Compound	Space group	Case	Functional	Mean atomic volume [Å3/atom]	observed
V₃Zn	Pmm2	-	vdW-DF-cx	13	-
Ti₂CdSi	Pmmm	-	PBEsol	16	-
K2NiF4-type K₂MnF₄	-	[110] axis strained uniaxially by +0.75%	PBEsol	16	-
CoSb₃ skutterudite	-	-	r²SCAN	23	volume = 23.05 Å³/atom (diffraction)